Calculated properties

Q: What does HSE06@PBE give for tetragonal Li4SrSe2Br2 (#123)?
A: The calculated band gap is 3.70 eV.

Q: What does PBE+D3(BJ) give for trigonal PdSTe (#156) (on the lattice of HfSTe)?
A: The calculated band gap is 0.00 eV.

Task: estimate the hybrid DFT (HSE06) result for Si6Ge5Sn (P3m1) (remark: doubtful: the step to a band edge, which was taken from another method's bands, may not hold here).
Answer: calculated band gap 0.71 eV

Task: estimate the GW (G0W0@PBE) result for hexagonal WMoSe4 (#187) (+1% biaxial strain in the (0001) plane).
Answer: calculated band gap 1.16 eV
When Mo0.5W0.5Se2 (monolayer, P63/mmc) is measured, the optical gap is 1.65 eV (monolayer, 12 K, photoluminescence).